Fe3CoPdIr in #156; r²SCAN; magnetic moment: 1.97 μ_B/atom
C20H20F6O4PS12 in #2, P = 3 GPa; rVV10 (remark: without LO-TO splitting); top zone-centre optical mode: 3115 1/cm
FeCo4Pt in #191; PBEsol; bulk modulus K: 233 GPa
Pb3Zn2Se2Te3 in Imm2; PBEsol; formation energy from the elements: -0.25 eV per atom
Zr3ReAl3Si2 in #189; SevenNet-l3i5 (machine-learned potential); stiffness matrix element C44: 55.14 GPa; Poisson's ratio ν_H in the Hill approximation: 0.359; polycrystalline P-wave velocity: 5.511 km s⁻¹; speed of sound (shear waves, polycrystal): 2.587 km s⁻¹; Θ_D (elastic): 334.3 K
InAuAs2 in #12, (001) biaxial strain, ε = +0.8%; PBEsol; calculated electronic band gap: 0.00 eV
zinc oxide (ZnO) in #156, (0001) biaxial strain, ε = +2.4%; BLYP; atomic volume: 13.0 Å3/atom; vs experiment: unstrained ZnO (P63mc): volume 11.90 Å³/atom (298 K, diffraction)
Pb2Sn2SeS3 in #65, uniaxial strain ∥ [001]: +1%, transverse dimensions constant; r²SCAN; nearest-neighbor distance averaged over all atoms: 2.960 Å; minimum first-shell distance around Se: 3.020 Å; distance from Se to its farthest first-shell neighbor: 3.021 Å
Cd2Zn4S5Te in #143, (0001) biaxial strain, ε = -4.5%; HSE06; calculated minimum direct energy gap: 2.524 eV
pyrite-type magnesium peroxide; r2SCAN+D4 (remark: doubtful); m_h* (harmonic average over directions): 3.845 m_e
B2PSb in I-42d; PBEsol; formation energy from the elements: 0.02 eV per atom
K5AgAs2 in R-3m; PET-OMat-S+D3(BJ) (machine-learned potential); bulk modulus K: 20 GPa
Ca6Ga2O in #225; AM05; DOS within ~0.2 eV of E_F: 1.082 states/eV per atom
HfSnSe4 in #164, (0001) biaxial strain, ε = -1%; optB88-vdW; atomic volume: 26.4 Å3/atom
RhAu in #141; PBEsol+DMFT; largest persistent d-electron local moment in the paramagnet: 0.360 μB; largest instantaneous d-shell magnetic moment: 1.293 μB; quasi-particle mass in units of the bare band mass: 1.403
Ta3Hf2W3 in #71; mBEEF (remark: doubtful: it includes the strain energy of another functional's geometry); formation energy from the elements: 0.05 eV per atom
ErZrCo2 in #225; PBEsol (remark: doubtful); shortest Co–X distance (X any atom): 2.761 Å
cesium hexafluorouranate(V) (CsUF6) in #148; HSE06; isotropic shear modulus μ (Hill approximation): 4.96 GPa; Young's modulus E in the Hill approximation: 12.18 GPa; stiffness matrix element C11: 19.20 GPa; stiffness matrix element C12: 4.55 GPa; stiffness matrix element C13: 1.91 GPa; stiffness matrix element C33: 13.58 GPa
calcium stannate (CaSnO3) in #127; LDA; atomic volume: 12.1 Å3/atom; vs experiment: CaSnO3 (Pm-3m): volume 10.97 Å³/atom (diffraction)
In3As2Sb in Immm, +3% biaxial strain in the (001) plane; LDA; DOS within ~0.2 eV of E_F: 0.568 states/eV per atom; energy relative to the unstrained structure: 11.34 meV per atom; average of the two in-plane principal stresses (tension taken as positive): 2.550 GPa
La2ScNi9 in #166; SevenNet-0 (machine-learned potential); bulk modulus K: 127 GPa
CS2 in P42/mnm; rev-vdW-DF2; atomic volume: 26.6 Å3/atom
Mn3PdNi4 in #139; vdW-DF2 (remark: doubtful: it includes the strain energy of another functional's geometry); formation energy from the elements: 0.09 eV per atom
CoPt2Zn in #99; MACE-MPA-0 (machine-learned potential); minimum optical phonon frequency ω_min at the Γ point (imaginary modes negative): 73.38 1/cm
PbMgSe2 in #26; r²SCAN; calculated electronic band gap: 1.93 eV
FePd3 in #59, udud magnetic order; LDA; highest spin magnetic moment among all atomic sites: 3.216 μB; energy referenced to the calculation started from parallel spins: 153.0 meV per Fe atom; vs experiment: FePd3 (Cu3Au type, Pm-3m): ordered moment 2.7 μB (for Fe)
In2LaPt in #63; PET-MAD-S 1.6 (machine-learned potential); isotropic shear modulus μ (Hill approximation): 34.41 GPa; Young's modulus E in the Hill approximation: 90.14 GPa; Poisson's ratio ν_H in the Hill approximation: 0.310; polycrystalline P-wave velocity: 3.550 km s⁻¹; speed of sound (shear waves, polycrystal): 1.863 km s⁻¹; Θ_D (elastic): 216.3 K
Mo3B4 in Immm, on the lattice of Cr3B4; r²SCAN; DOS within ~0.2 eV of E_F: 0.321 states/eV per atom
Bi4SSeTe4 in Cm; LDA; m_h* (harmonic average over directions): 0.348 m_e
NaHf2N3 in #164; PET-OMAD-S+D3(BJ) (machine-learned potential); stiffness matrix element C44: 57.05 GPa; Poisson's ratio ν_H in the Hill approximation: 0.233; polycrystalline P-wave velocity: 5.348 km s⁻¹; speed of sound (shear waves, polycrystal): 3.155 km s⁻¹; Θ_D (elastic): 454.1 K
LuOH in #166; GAM; isotropic shear modulus μ (Hill approximation): 49.20 GPa; Young's modulus E in the Hill approximation: 128.9 GPa; stiffness matrix element C11: 202.7 GPa; stiffness matrix element C12: 90.77 GPa; stiffness matrix element C13: 69.85 GPa
nickel trialuminide (NiAl3) in #47, (001) biaxial strain, ε = -0.8%; WC; DOS within ~0.2 eV of E_F: 0.388 states/eV per atom; avg. Fermi velocity v_F: 7.827 10⁵ m/s